Computed values

Calculations on a (0001)-oriented surface of simple hexagonal Sn with DFT-PBE yield a surface energy per unit area of 0.39 J m⁻². Measurements on Sn (phase not stated) find a mean surface energy of 0.68 J/m² (at melting point). With r²SCAN+rVV10, we obtain for a (102)-oriented surface of Pt₂ThGe₂ (space group #129) (another cut) a surface energy per unit area of 1.62 J m⁻². With DFT-r2SCAN, we obtain for Ir₂W (space group #12) a net magnetization of 0.00 μB per atom. Calculations on rhombohedral BiI₃ with HSE06+D3 yield a calculated minimum direct energy gap of 3.05 eV, a crystal density of 6.08 g/cm3 and a decomposition energy (negative if stable) of -145 meV atom⁻¹. In experiments on BiI3 (R-3), the smallest direct gap is 1.96 eV (single crystal, spectroscopic ellipsometry) and the density is 5.778 g/cm³ (hexagonal, 288 K). Calculations on Pb₃GeO₅ (space group #4) with DFT-r2SCAN yield an enthalpy of formation of -1.48 eV atom⁻¹. With DFT-r2SCAN, we obtain for a (112)-oriented surface of ThCr2Si2-type Pd₂BaAs₂ a surface energy per unit area of 0.56 J m⁻². Calculations on Si, doped with 10^18 cm⁻³ B, grown at 720 °C with HSE (25% exact exchange in Si, 33% in Ge) defect energies with mass action yield a log₁₀ of the hole density in cm⁻³ of 17.95, a base-10 logarithm of the equilibrium solubility in cm⁻³ of 18.42 and a thermodynamic supersaturation of -0.129 eV. With VASP (PBE), we obtain for Si-face 3C-SiC(111) terminated with 2/3 ML CN and 1/3 ML Br a grafting energy E_graft of 0.241 eV per site, an ionization energy of 9.16 eV and a vacuum level relative to the conduction band minimum of 7.81 eV. With r²SCAN with broken-symmetry determinants, we obtain for 3C-SiC:NV⁻ (Sn cap, strain (−2, −2, +2)%) a singlet-minus-triplet energy difference of 0.19 eV. With DFT-r2SCAN, we obtain for a (110)-oriented surface of AlPtBa (space group #198) a surface energy per unit area of 0.70 J m⁻². With PET-MAD, on a structure that it relaxed and DFT didn't, we obtain for a (110)-oriented surface of Ga₂IrRh (space group #225) a ΔE_ads of C* (MLFF energy, MLFF-optimised geometry) of 2.72 eV, a MLIP adsorption energy of CH₃ (MLIP-relaxed structure) of 0.22 eV and an adsorption energy difference E_ads(C) − E_ads(CH₃) from MLIP relaxations of 2.50 eV. Calculations on CsYZnTe3 (space group Cmcm) with r²SCAN+rVV10 yield a crystal density of 5.21 g/cm3, a decomposition energy (negative if stable) of -20 meV atom⁻¹ and a cohesive energy of 3.70 eV atom⁻¹. In experiments on it, the density is 5.229 g/cm³ (orthorhombic, 153 K, calculated from X-ray cell). Calculations on HoRhIrSi2 (space group P4/nmm) with DFT-r2SCAN yield an enthalpy of formation of -1.19 eV atom⁻¹. Calculations on ordered Hf₀.₅Zr₀.₅O (space group #8) with DFT-r2SCAN yield an enthalpy of formation of -2.86 eV atom⁻¹. With r²SCAN+rVV10, we obtain for MoH₂ (space group #186) a net magnetization of 0.00 μB per atom. Calculations on NbMgN₂ (space group #12) with DFT-r2SCAN yield a crystal density of 5.78 g/cm3, a cohesive energy of 5.65 eV atom⁻¹ and a N(EF) of 0.27 per eV per atom.